{"formula": "tetragonal Cd1 Cu1 F4", "sg": "#140", "xc": "HSEsol", "theoretical largest gap near EF [eV]": 4.844, "theoretical occupied-unoccupied gap [eV]": 4.844, "maximum site-projected spin moment [Bohr magnetons]": 0.814}
{"formula": "cubic Cu1 Fe3", "sg": "#221", "xc": "EAM (force field)", "V/N [A^3/atom]": 12.0}
{"formula": "(10-10)-oriented NiAs-type AuSn surface", "case": "film thickness 11.3 Å", "xc": "r2SCAN meta-GGA", "surface energy [J/m²]": 0.64}
{"formula": "(100)-oriented tetragonal K1 Ni2 Se2 surface", "sg": "#139", "case": "film thickness 7.7 Å", "xc": "DFT (PBEsol)", "electronic density of states near the Fermi level (within about 0.2 eV) [states/eV per atom]": 1.008}
{"formula": "IrPtSi2", "sg": "P21/m", "xc": "MACE-MPA-0 (machine-learned potential)", "V/N [A^3/atom]": 14.9}
{"formula": "(11-20)-oriented rhombohedral Pb5 Se4 Te1 surface", "sg": "#166", "case": "film thickness 4.4 Å", "xc": "DFT-LDA", "IP [eV]": 5.06}
{"formula": "monoclinic Ge2 S5 Sn2 Te1", "sg": "#4", "xc": "rVV10", "me* [m_e]": 0.90}
{"formula": "hexagonal Ge3 N8 Sn3", "sg": "#174", "case": "neutral antisite Ge on the Sn sublattice (Ge_Sn), relative to the pure elements, supercell of 28 atoms", "xc": "PET-OMat-S (machine-learned potential)", "formation energy E_f [eV]": -0.80}
{"formula": "(10-10)-oriented hexagonal Pd1 Se1 surface", "sg": "#194", "case": "film thickness 9.9 Å", "xc": "MACE-MPA-0 (machine-learned potential)", "surface energy [J/m²]": 0.36}
{"formula": "monoclinic Al1 Ga3 In2 N6", "sg": "#12", "xc": "r²SCAN+D3(BJ)", "remark": "doubtful", "me* [m_e]": 0.27}
{"formula": "monoclinic Al2 As3 Ga3 P2", "sg": "#8", "xc": "GFN1-xTB (tight binding)", "V/N [A^3/atom]": 22.6}
{"formula": "(010)-oriented monoclinic Ca3 Mn1 O4 surface", "sg": "#12", "case": "film thickness 8.3 Å", "xc": "PBE+U", "maximum site-projected spin moment [Bohr magnetons]": 4.588}
{"formula": "(10-10)-oriented 1T-PtTe2 surface", "case": "film thickness 3.5 Å", "xc": "DFT (PBE)", "electron affinity χ [eV]": 3.90}
{"formula": "LaCuOS", "sg": "P4/nmm", "case": "(100) surface, 7.9 Å film", "xc": "HSE06 hybrid DFT", "theoretical bandgap energy [eV]": 2.76, "observed": "bulk LaCuOS (ZrCuSiAs type, P4/nmm): band gap 3.1 eV"}
{"formula": "Ni4Pt2Si3", "sg": "Amm2", "xc": "DFT (PBE)", "ΔEf [eV per atom]": -0.57}
{"formula": "SnGeSb4Te8", "sg": "Cm", "case": "sheet, 1 layer", "xc": "PBE+D3", "remark": "doubtful: it includes the strain energy of another functional's geometry", "ΔEf [eV per atom]": -0.09}
{"formula": "Pb1 Se1", "case": "slab model of the (001) surface, ca. 9 Å thick, outermost lead exchanged for germanium", "xc": "DFT-LDA", "electron affinity χ [eV]": 4.79}
{"formula": "trigonal Pt1 Se1 Te1", "sg": "#156", "xc": "PBE+D3(BJ)", "lattice parameter along the a axis [angstrom]": 3.927, "lattice constant c [angstrom]": 14.77, "volumetric mass density [g/cc]": 10.15, "mean distance to the closest neighbouring atom [angstrom]": 2.610, "mean interlayer spacing ⟨d⟩ [angstrom]": 14.77}
{"formula": "tetragonal As2 Fe2 Rb1", "sg": "#139", "case": "Sr atom occupying a Rb lattice site (Sr_Rb), 1 out of 5", "xc": "DFT (PBEsol)", "electronic density of states near the Fermi level (within about 0.4 eV) [states/eV per atom]": 0.803, "spin polarization near EF [%]": -46.52, "M_tot per cell [Bohr magnetons]": 6.028, "maximum site-projected spin moment [Bohr magnetons]": 1.485}
{"formula": "(11-20)-oriented δ1-MoN surface", "case": "film thickness 8.6 Å", "xc": "AM05", "work function Φ [eV]": 4.37, "observed": "MoN (phase not stated): work function 5.33 eV (capacitor top electrode material)"}
{"formula": "(100)-oriented tetragonal La1 O8 Si2 Ta1 surface", "sg": "#119", "case": "film thickness 3.4 Å", "xc": "DFT (PBEsol)", "IP [eV]": 6.73}
{"formula": "(100)-oriented tetragonal Ga1 In2 P3 surface", "sg": "#119", "case": "film thickness 8.2 Å", "xc": "DFT (PBE)", "electron affinity χ [eV]": 3.96}
{"formula": "BiSb", "sg": "R3m", "case": "(11-20) surface, 9.0 Å film", "xc": "DFT (PBE)", "mean distance to the closest neighbouring atom [angstrom]": 3.012, "film thickness (nucleus to nucleus) [angstrom]": 7.134, "minimum atomic pair distance r_min [angstrom]": 3.004}
{"formula": "cubic Al3 Ga1 N4", "sg": "#215", "case": "neutral vacancy on the Ga sublattice (V_Ga), relative to the pure elements, supercell of 32 atoms", "xc": "PET-OMat-S+D3(BJ) (machine-learned potential)", "formation energy E_f [eV]": 7.86}
{"formula": "alpha-cristobalite-like CO2", "xc": "DFT (PBEsol)", "V/N [A^3/atom]": 7.6, "observed": "CO2 (Pa-3): volume 14.82 Å³/atom (150 K, diffraction)"}
{"formula": "trigonal C2 Si1 W1", "sg": "#156", "xc": "MACE-MPA-0 (machine-learned potential)", "V/N [A^3/atom]": 11.6}
{"formula": "orthorhombic Co1 Ni3 Si8", "sg": "#65", "case": "Au atom occupying a Ni lattice site (Au_Ni) (site 1 of 2), 1 out of 6", "xc": "DFT (PBE)", "electronic density of states near the Fermi level (within about 0.4 eV) [states/eV per atom]": 0.255}
{"formula": "hexagonal In1 Te1", "sg": "#187", "case": "ultrathin sheet, 2L", "xc": "PBE+D3(BJ)", "reciprocal of the direction-averaged inverse hole effective mass [m_e]": 1.319}
{"formula": "lautite (CuAsS)", "case": "(010)-oriented surface, film thickness 7.5 Å", "xc": "DFT (PBEsol)", "surface energy [J/m²]": 0.51}
{"formula": "tetragonal As1 Fe4 Sb1", "sg": "#99", "xc": "DFT (PBE)", "electronic density of states near the Fermi level (within about 0.4 eV) [states/eV per atom]": 0.976, "spin polarization near EF [%]": -35.40, "maximum site-projected spin moment [Bohr magnetons]": 2.504}
{"formula": "orthorhombic As3 In4 P1", "sg": "#38", "xc": "DFT-LDA", "V/N [A^3/atom]": 26.9}
{"formula": "chalcopyrite-type ZnSnSb2", "case": "neutral antisite Sb on the Zn sublattice (Sb_Zn), supercell size: 32 atoms", "xc": "DFT (PBEsol)", "mean radial displacement of the defect's first coordination shell (positive outward) [angstrom]": 0.308, "largest atomic shift in the host crystal [angstrom]": 0.309}